Computed values

## an extra Cu atom in amorphous SnO2, charge +2, mean over cells
r²SCAN results
remark: not checked against measurements; a learned potential made the glass
barrier to migrate 10 Å from its lowest site: 2.60 eV

## the aqueous cleavage of the Si-N bond of Si(NHSiH3)(NH2)2-NHSiH3 (a cluster model of silicon nitride) by H3PO4, 3 further explicit waters, etchant at 1 mol/L, associative path
ωB97M-V/SMD//B3LYP-D4 results
remark: this method missed its lab check
electronic energy of the reactant complex relative to the separated reactants: -79.9 kJ/mol
electronic energy of the first transition state relative to the separated reactants (Si-O forms): -69.1 kJ/mol
electronic energy of the first intermediate relative to the separated reactants (adduct): -116.6 kJ/mol
electronic energy of the second transition state relative to the separated reactants (2 H transfers): -89.8 kJ/mol
electronic energy of the second intermediate relative to the separated reactants (adduct): -124.3 kJ/mol
electronic energy of the third transition state relative to the separated reactants (Si-N breaks): -100.7 kJ/mol

## reaction SiClN(CH3)2* → N(CH3)2* + SiCl* on Si-terminated PtSi(011) (axes b < a < c)
RPBE//rev-vdW-DF2 results
remark: not checked against measurements
reaction energy (each species adsorbed separately): -0.14 eV

## (0001) surface of β-Si3N4 covered by 6.0 NH2 and 6.0 NH per nm², reaction N-H* + SiMe3(NEt2) → N-SiMe3* + HNEt2 (first ligand exchange), 1.50 nm² cell
RPBE//r2SCAN+rVV10 results
remark: not checked against measurements; the by-product is still bonded
reaction energy (from the separated reactants to the adsorbed products, before desorption): 2.86 eV

## perovskite cell of 8 CaTiO3 units with 3 of its titanium atoms replaced by tin, one quasi-random cell, stress-free, space group P1, pseudocubic axes a ≤ b ≤ c
GGA-PBEsol results
remark: the same calculation in r2SCAN+rVV10 missed its lab check; the cell is polar, so this may be a frozen ferroelectric's response
soft-mode frequency along a: 116 cm-1
soft-mode frequency along b: 78 cm-1
soft-mode frequency along c: 258 cm-1
soft-mode share of the ionic permittivity along a: 0.43
soft-mode share of the ionic permittivity along b: 0.66
soft-mode share of the ionic permittivity along c: 0.10

## hydroxylated alpha-phase Al2O3 (0001) with 15.3 × 10¹⁴ bridging OH groups per cm², surface O atom (bonded to H and Al, and to Sn of the adsorbate; donating 2 H bonds to O; 0.3 Å above the adsorbate-free surface's top heavy atom) beside intact adsorbed SnCl4, coverage 0.73 per nm²
HSE06 ΔSCF on r2SCAN+rVV10 geometries results
remark: its lab check passed, but had no case like this; a bond of the surface opens
core-level O 1s binding energy (from the vacuum level of the adsorbate-free surface, calibrated to one measured line): 536.55 eV
core-level O 1s binding-energy shift (relative to the substrate's own line): 2.39 eV

## amorphous In2O3, H atom (neighbours In at 1.85 Å (which has 5 O), In at 1.89 Å (4 O); nearest O at 2.66 and 2.80 Å) at an O vacancy holding one H (charge +1; as H on metal; the missing O was bonded to 3 In; nearest metals In at 1.6 Å, In at 2.2 Å, In at 2.4 Å, In at 3.1 Å and In at 3.8 Å)
r²SCAN results
remark: such values missed their lab check, which had only other elements; a learned potential made the glass; includes a lasting rearrangement of the glass
quadrupole coupling C_Q of ²H: 0.063 MHz
field-gradient asymmetry η: 0.33

## delta′-niobium nitride (space group P6_3/mmc, No. 194)
rev-vdW-DF2 results
volume: 11 Å³/atom
lab value: volume = 10.55 Å³/atom (diffraction)

## Cu2O(100) with 5.6 bridging OH per nm² (a model of copper's native oxide), reaction O-H* + HfCp2Me2 → O-Hf(C5H5)2Me* + CH4 (HfCp2Me2 = bis(cyclopentadienyl)dimethylhafnium), 1.43 nm² cell
optB88-vdW//r2SCAN+rVV10 results
remark: r2SCAN+rVV10 missed its lab check on barriers
activation barrier (from the adsorbed state): 0.49 eV
transition-state energy (relative to the separated reactants): -0.50 eV

## CH3NH2 adsorbed on Si-terminated CoSi2(111)
optB88-vdW//rev-vdW-DF2 results
remark: the same calculation in rev-vdW-DF2 missed its lab check
adsorption energy (negative if bound): -1.15 eV
formation energy (against CH4(g), NH3(g) and H2(g)): -0.12 eV

## HCOOH adsorbed on bare β-Mo2N(001), coverage 0.69 per nm², intact
rev-vdW-DF2 results
remark: the same calculation in r2SCAN+rVV10 missed its lab check; the surface is metastable, as it has a lower form
adsorption energy (negative if bound): -1.72 eV

## clean platinum (111) surface, reaction Mo(CO)6 → Mo(CO)5* + CO*, 1.07 nm² cell, gas at 10 Pa
transition-state theory on r2SCAN+rVV10 results
remark: this method missed its lab check on sticking probabilities; a lower, reacted state exists; its electronic state is in doubt
log10 of the net rate per site in s⁻¹, ignoring competing reactions (150 °C): 4.2
log10 of the net rate per site in s⁻¹, ignoring competing reactions (250 °C): 4.2
log10 of the net rate per site in s⁻¹, ignoring competing reactions (350 °C): 4.1
log10 of the net rate per site in s⁻¹, ignoring competing reactions (450 °C): 4.1

## the reaction Ru(acac)3* → Ru(CH3C(O)CC(CH3)O)(acac)2* + H* on Al-terminated RuAl(100), acac: acetylacetonate
harmonic transition-state theory on rev-vdW-DF2 results
remark: this method missed its lab check on barriers; a much lower path may exist
log10 of the forward rate constant in s⁻¹ (200 °C): -7.6
log10 of the forward rate constant in s⁻¹ (300 °C): -4.4
log10 of the forward rate constant in s⁻¹ (400 °C): -2.1
log10 of the reaction probability per collision from the gas (300 °C): 0.0

## silicon-I, C interstitial next to the H interstitial (C_i–H_i), charge +1
r²SCAN results
remark: such values missed their lab check; one k-point can split like atoms by about 0.3 eV; the frozen core may make Si's shifts 10 to 20% too large
initial-state Si 2p binding-energy shift from the perfect crystal (mean over 2 atoms 3.5 Å from the defect's centre): 0.32 eV
initial-state Si 2p binding-energy shift from the perfect crystal (mean over 2 atoms 3.9 Å from the defect's centre, the lower in value of 2 sorts there): 0.17 eV
initial-state Si 2p binding-energy shift from the perfect crystal (mean over 2 atoms 3.9 Å from the defect's centre, the higher in value of 2 sorts there): 0.48 eV
initial-state Si 2p binding-energy shift from the perfect crystal (one atom 4.0 Å from the defect's centre): 0.45 eV
initial-state Si 2p binding-energy shift from the perfect crystal (one atom 4.9 Å from the defect's centre): 0.40 eV

## amorphous WO3 with 4.1 OH per nm² (a model of tungsten's native oxide), carrying the product of O-H* + Ru(EtCp)2 → O-Ru(EtCp)* + EtCpH, H2 adsorbed, 1.46 nm² cell
transition-state theory on r2SCAN+rVV10 results
remark: not checked against measurements; one patch of a glass that a learned potential made
Arrhenius activation energy of molecular desorption (250 °C): 0.34 eV
log10 of the prefactor of molecular desorption in s⁻¹ (250 °C): 15.4
log10 of the rate constant of molecular desorption in s⁻¹ (150 °C): 11.3
log10 of the rate constant of molecular desorption in s⁻¹ (250 °C): 12.1
log10 of the rate constant of molecular desorption in s⁻¹ (350 °C): 12.6
log10 of the rate constant of molecular desorption in s⁻¹ (450 °C): 13.0

## TiN(100) (clean surface), inhibitor layer of methanesulfonic acid (bound by MeSO3H → CH3SO3* + ½ H2), 1.78 nm² cell, 0.6 molecules per nm²
r2SCAN+rVV10 results
work function: 2.84 eV

## N at the (21-31) twin boundary in hcp Ru, one solute atom per 0.93 nm²
GGA-PBEsol results
remark: the same calculation in r2SCAN missed its lab check
segregation energy from an interstitial site in bulk Ru (negative if bound) (most stable site): -1.74 eV

## amorphous SiO2 with 4.1 OH per nm², reaction [C2H3O2]* + Hf(MeCp)2Me2 → Me* + [C2H3O2]Hf(MeCp)2Me (Hf(MeCp)2Me2 = dimethylbis(methylcyclopentadienyl)hafnium) at a full inhibitor layer of acetic acid (bound by AcOH + OH* → C2H3O2* + H2O; 3.4 per nm²), 1.45 nm² cell, gas at 10 Pa
transition-state theory on optB88-vdW//r2SCAN+rVV10 results
remark: not checked against measurements; an unconfirmed saddle; one patch of a glass that a learned potential made; the slab has a lower form; with estimated vibrations
Arrhenius activation energy of the reaction from the adsorbed state (250 °C): 1.38 eV
log10 of the rate constant of the reaction from the adsorbed state in s⁻¹ (250 °C): -1.0
log10 of the reverse rate constant in s⁻¹ (250 °C): -7.0
log10 of the reaction probability per collision (250 °C): -9.5

## low-density non-crystalline InGaZnO4 (mass density 5.53 g/cm³), Ga atom (bonded to 5 O; 3.53 Å from the defect) at interstitial H (charge +1; as a hydroxyl; nearest metals Zn at 2.5 Å, Zn at 2.5 Å, In at 2.8 Å, Zn at 3.4 Å and In at 3.5 Å)
HSE06 on r2SCAN geometries results
remark: such values missed their lab check; a learned potential made the glass
quadrupole coupling C_Q of ⁷¹Ga: -14.3 MHz

## 1L-GeS in the SnS-type phase, in a form with no polar shift, on its own relaxed lattice
GGA-PBEsol results
remark: not checked against measurements
energy relative to the polar form: 40.21 meV per 4-atom cell

## CH2CH adsorbed on Si-terminated IrSi(011) (axes b < a < c)
RPBE//rev-vdW-DF2 results
remark: the same calculation in rev-vdW-DF2 missed its lab check
formation energy (against CH4(g) and H2(g)): 2.40 eV

## the aqueous oxidation of the Si-Sn bond of Si(OH)3-SnH3 (a cluster model of SiGeSn) by H2O2, 3 further explicit waters, etchant at 1 mol/L, multistep oxidation
LC-ωPBE-D3(BJ)/SMD//B3LYP-D4 results
remark: this method missed its lab check
Gibbs energy barrier at 25 °C (largest rise from the reactants or any minimum reached first): 103.1 kJ/mol
log10 of the Eyring rate per bond in s⁻¹ (25 °C, 1 mol/L of etchant): -5.3

## clean rhodium (111) surface, reaction MoCl5 → MoCl4* + Cl*, 0.99 nm² cell, gas at 10 Pa
transition-state theory on r2SCAN+rVV10 results
remark: this method missed its lab check on sticking probabilities; r2SCAN+rVV10's magnetism here may be an artefact
Arrhenius activation energy of the reaction from the adsorbed state (250 °C): 0.16 eV
log10 of the prefactor of the reaction from the adsorbed state in s⁻¹ (250 °C): 12.8
log10 of the rate constant of the reaction from the adsorbed state in s⁻¹ (250 °C): 11.2
log10 of the reverse rate constant in s⁻¹ (250 °C): 7.9
log10 of the forward rate per site in s⁻¹, ignoring the reverse reaction (250 °C): 4.1

## gas-phase reaction Hf(CH3)2Cp2 + cyclo[OSiH2OSiH2OSiH2] → Hf(OSiH2OSiH2OSiH2(cyclo[CHCHCHCHCH]))(CH3)2Cp, second reactant: a molecular model of a siloxane ring of three Si; surface modeled: silica
ωB97M-V//ωB97X-D3(BJ) results
remark: not checked against measurements
reaction enthalpy at 298 K: 48.2 kJ/mol
Gibbs energy of reaction at 100 °C and 1 bar: 97.0 kJ/mol
Gibbs energy of reaction at 200 °C and 1 bar: 112.0 kJ/mol
Gibbs energy of reaction at 300 °C and 1 bar: 127.0 kJ/mol
Gibbs energy of reaction at 400 °C and 1 bar: 142.2 kJ/mol

## gas-phase ligand exchange between TaCl5 and SiH2I2 to form TaCl4I and SiH2ClI
transition-state theory with Eckart tunneling on PW6B95-D3(BJ)//ωB97X-D3(BJ) results
remark: not checked against measurements
log10 of the rate constant in cm³ molecule⁻¹ s⁻¹ (100 °C, high-pressure limit): -23.4
log10 of the rate constant in cm³ molecule⁻¹ s⁻¹ (200 °C, high-pressure limit): -21.7
log10 of the rate constant in cm³ molecule⁻¹ s⁻¹ (300 °C, high-pressure limit): -20.6
log10 of the rate constant in cm³ molecule⁻¹ s⁻¹ (400 °C, high-pressure limit): -19.7

## silicon (amorphous, hydrogenated, 10 at.% H, cell formula H12Si108), reaction Si-H + HF → Si-F + H2 of one molecule with one Si-H bond, mean over 3 typical bonds
r2SCAN on r2SCAN+rVV10 geometries results
remark: the same calculation in r2SCAN+rVV10 missed its lab check on reaction energies; a learned potential made the glass; some cells of the glass have a lower form
reaction energy (from the free gas and the empty glass, with the by-product removed to the gas, negative if favourable): -0.96 eV

## wz-AlN with B on 8.33% of all cation sites, ordered into alternate cation layers along c, stress-free, Al44B4N48 cell
GGA-PBEsol results
remark: not checked against measurements
lattice constant a: 3.071 Å
lattice constant c: 4.912 Å

## second transition state for cleavage of the Al–O bond in the Al2O3 cluster model Al(OH)2(H2O)-OAl(OH)2(H2O) by H2PO4⁻ in water, 3 further explicit waters, etchant at 1 mol/L, a path on which the metal first binds the new group; at this point: Al-O breaks
B3LYP-D4/C-PCM results
Al-O distance (bond to the leaving group): 2.618 Å
magnitude of the imaginary frequency: 114 cm-1

## gaseous RuO2⁻, doublet, anion of: ruthenium dioxide
ωB97X-D3(BJ) results
Ru-O distance (center to ligand): 1.694 Å
O-Ru-O angle: 155 degrees

## Sb on Se's site in free-standing monolayer InSe
HSE results
remark: such sites, shapes and spins missed their lab check
net spin moment (charge +1): 0.0 μB
distance from the Sb atom to its nearest neighbour, In (charge +1): 2.75 Å
Bader charge of the Sb atom (charge +1): -0.25 e
net spin moment (charge 0): 1 μB
distance from the Sb atom to its nearest neighbour, In (charge 0): 2.77 Å
Bader charge of the Sb atom (charge 0): -0.34 e

## gas-phase reaction SiCl3(CH2CH2CH3) + Si(O)(OSiH3)3 → SiCl3(CHCH2CH3) + Si(OH)(OSiH3)3, second reactant: a molecular model of a non-bridging oxygen, which is an Si-O radical; surface modeled: silica
ωB97M-V//ωB97X-D3(BJ) results
Eckart tunneling factor at the highest transition state (100 °C): 1
Eckart tunneling factor at the highest transition state (200 °C): 1
Eckart tunneling factor at the highest transition state (300 °C): 1
Eckart tunneling factor at the highest transition state (400 °C): 1

## interstitial H in amorphous In-Ga-O with an In/Ga atomic ratio of 1/5, 180-atom sample no. 8
HSE06 (relaxed in HSE06) + transition-state theory with r2SCAN prefactors results
remark: a learned potential made the glass; the activation energy is too high, to judge by measurements
log10 of the defect's diffusivity in cm²/s (at 100 °C, Fermi level at the conduction band minimum, with trapping at charge -1): -18.3
log10 of the defect's diffusivity in cm²/s (at 200 °C, Fermi level at the conduction band minimum, with trapping at charge -1): -14.5
log10 of the defect's diffusivity in cm²/s (at 300 °C, Fermi level at the conduction band minimum, with trapping at charge -1): -12.1
log10 of the defect's diffusivity in cm²/s (at 400 °C, Fermi level at the conduction band minimum, with trapping at charge -1): -10.5